Simulation summary

We ran DFT-PBE on ordered Mg0.75Zn0.25O (R-3m, rhombohedral) (uniaxially strained by +1% along [11-20]) and found that its unit cell dimension c is 29.52 Å, its crystal density is 4.280 g/cc, its nearest-neighbor distance averaged over all atoms is 2.121 Å, its d_min(Zn–first shell) is 2.146 Å, its distance from zinc to the furthest atom in its first coordination sphere is 2.177 Å and its mean ε_trans is -0.218 %.
When LaRu3Si2 (P6/mmm, hexagonal) ((0001)-plane biaxial strain: +3%) is calculated with DFT-PBEsol (remark: doubtful), the unit cell dimension c is 3.423 Å. In the lab, unstrained LaRu3Si2 (P6/mmm) shows a = 5.676, c = 3.558 Å (powder XRD at room temperature).
When LiBeAs (P4/nmm, tetragonal) (uniaxially strained by -1% along [100]) is calculated with DFT (LDA), the unit cell dimension c is 6.083 Å, the crystal density is 3.697 g/cc, the nearest-neighbor distance averaged over all atoms is 2.389 Å, the d_min(As–first shell) is 2.287 Å, the distance from arsenic to the furthest atom in its first coordination sphere is 2.301 Å and the mean ε_trans is 0.113 %. As measured, unstrained LiBeAs (P4/nmm) has a = 3.749, c = 6.219 Å (X-ray diffraction). As measured, unstrained LiBeAs (ZrSiS type, P4/nmm) has a density of 3.41 g/cm³ (single crystal).
We ran DFT-PBEsol on ordered Sc0.6Ga0.4N (I4/mmm, tetragonal) ((100)-plane biaxial strain: +3%) and found that its unit cell dimension c is 22.12 Å, its crystal density is 5.173 g/cc, its nearest-neighbor distance averaged over all atoms is 2.139 Å, its d_min(Ga–first shell) is 2.033 Å, its distance from gallium to the furthest atom in its first coordination sphere is 2.237 Å and its strain perpendicular to the (100) plane is -1.394 %.
When ordered SnS0.5Se0.5 (P4/mmm, tetragonal) (uniaxially strained by -0.8% along [100]) is calculated with DFT-PBE, the unit cell dimension c is 5.961 Å, the crystal density is 5.494 g/cc, the nearest-neighbor distance averaged over all atoms is 2.972 Å, the d_min(Sn–first shell) is 2.972 Å, the distance from tin to the furthest atom in its first coordination sphere is 2.981 Å and the mean ε_trans is 0.238 %.
When tetragonal SrSnO3 (I4/mcm) is calculated with DFT-PBE (remark: doubtful), the unit cell dimension c is 8.340 Å.
We ran DFT-PBEsol on Hf2GeSiO8 (I-4, tetragonal) ((110)-plane biaxial strain: +2.4%) and found that its unit cell dimension c is 10.65 Å, its crystal density is 7.952 g/cc, its nearest-neighbor distance averaged over all atoms is 1.790 Å, its d_min(Ge–first shell) is 1.779 Å, its distance from germanium to the furthest atom in its first coordination sphere is 1.789 Å and its strain perpendicular to the (110) plane is -1.838 %.
When AgCu3O2 (R-3m, rhombohedral) (under an applied pressure of 16 GPa) is calculated with DFT-PBEsol (remark: doubtful), the unit cell dimension c is 9.071 Å.
When BaFe2HfO6 (R3) (-1% biaxial strain in the (10-10) plane) is calculated with DFT-PBE, the unit cell dimension c is 14.41 Å, the crystal density is 6.939 g/cc, the nearest-neighbor distance averaged over all atoms is 2.030 Å, the d_min(O–first shell) is 1.921 Å, the distance from oxygen to the furthest atom in its first coordination sphere is 2.287 Å and the strain perpendicular to the (10-10) plane is 0.717 %.
We ran DFT (r2SCAN) on WTeMo2O12 (P4) (-0.75% biaxial strain in the (100) plane) and found that its unit cell dimension c is 7.646 Å, its crystal density is 5.547 g/cc, its nearest-neighbor distance averaged over all atoms is 1.846 Å, its d_min(Te–first shell) is 1.893 Å, its distance from tellurium to the furthest atom in its first coordination sphere is 1.933 Å and its strain perpendicular to the (100) plane is 0.321 %.
When β-tin nitride (uniaxially strained by -1.5% along [11-20]) is calculated with DFT-PBE, the unit cell dimension c is 3.476 Å, the crystal density is 5.721 g/cc, the nearest-neighbor distance averaged over all atoms is 2.050 Å, the d_min(N–first shell) is 2.045 Å, the distance from nitrogen to the furthest atom in its first coordination sphere is 2.079 Å and the mean ε_trans is 0.537 %. In the lab, unstrained Sn3N4 (γ, spinel, Fd-3m) shows a density of 7.42 g/cm³.
We ran rVV10 on SnPbSeTe (R3m, rhombohedral) (remark: doubtful) and found that its unit cell dimension c is 22.02 Å.